crystal, space group, case, method, ionisation energy [eV], experiment
stannous oxide, Pmn21, "(120) surface, O-terminated, with Sn beneath, from the bulk band edges", HSE06, 5.26, "SnO (P4/nmm): ionisation energy = 4.65 eV (film, p-type, measured in air, photoelectron spectroscopy in air)"
Ba3MnO9Sn2, P-3m1, "(10-10) surface, terminated by a half-occupied layer of O, with BaSnO, 2 O and BaSnO beneath, from the bulk band edges", r²SCAN+U, 6.53, -
ordered ZnGe0.5Si0.5As2, I-4, "(001) surface, terminated by a half-occupied layer of ZnGe, with 2 As beneath, from the bulk band edges", HSE06, 4.58, -
C12H36AgBiI12N4, P-1, "(001) surface, I-terminated, with I and H beneath, from the bulk band edges", r²SCAN+rVV10, 5.84, -
β-tin monoselenide, -, "(111) surface, SnSe-terminated, with SnSe beneath, from the bulk band edges", HSE06, 4.65, "SnSe (orthorhombic (GeS-type, Pnma)): ionisation energy = 4.92 eV ((100) face, XPS secondary cut-off)"
2H-YCuO2, P63/mmc, "(10-11) surface, ending in half a plane of Y over O, from the bulk band edges", HSE06, 3.88, -
CrVO4-type ferric vanadate, -, "(001) surface, terminated by a half-occupied layer of Fe, with O beneath, from the bulk band edges", r²SCAN+U, 7.46, -
ordered CuInSe0.5S1.5, C2, "(110) surface, Se-terminated, with In beneath, from the bulk band edges", HSE06, 5.63, -
Au2O4Sr, I41/a, "(110) surface, terminated by a half-occupied layer of Au, with O beneath, from the bulk band edges", HSE06, 7.45, -
tin(II) sulfide, Cmc21, "(150) surface, S-terminated, with Sn and S beneath, from the bulk band edges", HSE06, 5.31, "SnS (Pnma): ionisation energy = 4.71 eV (single crystal, 300 K, XPS)"
CuCd2GaTe4, I-42m, "(110) surface, ending in CuGaTe2 over Cd2Te2, from the bulk band edges", r²SCAN+rVV10, 5.11, -
Ba2GeS10Sb4, P42/mbc, "(001) surface, terminated by 2 S, with Ba2Ge beneath, from the bulk band edges", r²SCAN+rVV10, 5.72, -
CuAu-I In0.5Al0.5As, -, "(001) surface, terminated by a half-occupied layer of In, with As beneath, from the bulk band edges", HSE06, 4.96, -
ordered Cd0.5Zn0.5Te0.5Se0.5, Cc, "(010) surface, CdTe-terminated, with ZnSe beneath, from the bulk band edges", HSE06, 5.87, -
lead aluminate, Ama2, "(100) surface, PbO-terminated, with AlO beneath, from the bulk band edges", HSE06, 7.07, -
SrMg2Sb2, P-3m1, "(10-12) surface, ending in Sb over Mg, from the bulk band edges", HSE06, 4.63, -
alpha-CoC2O4·2H2O, -, "(100) surface, H-terminated, with O beneath, from the bulk band edges", r²SCAN+U+rVV10, 5.61, -
AgInTeSe, I212121, "(101) surface, ending in Ag over Se, from the bulk band edges", r²SCAN+rVV10, 5.40, -
Al2N2O3SiSr, P212121, "(010) surface, Sr-terminated, with N (out of AlN), Al (out of AlN) and O beneath, from the bulk band edges", r2SCAN, 6.01, -
RbMnO2, P-1, "(110) surface, ending in Rb over Rb, from the bulk band edges", HSE06, 3.10, -
SrGe2O5, C2/c, "(110) surface, ending in O over Sr, from the bulk band edges", r2SCAN, 7.75, -
Cl4GdLi, I41/a, "(112) surface, terminated by a half-occupied layer of Cl, with Cl, a half-occupied layer of Cl and Cl beneath, from the bulk band edges", r2SCAN, 8.45, -
Ba6Bi2Te3O18, Immm, "(001) surface, ending in 2 O over BiTeO2, from the bulk band edges", HSE06, 6.46, -
MnO4V, Imma, "(001) surface, terminated by 2 O, with V beneath, from the bulk band edges", r²SCAN+U, 7.67, -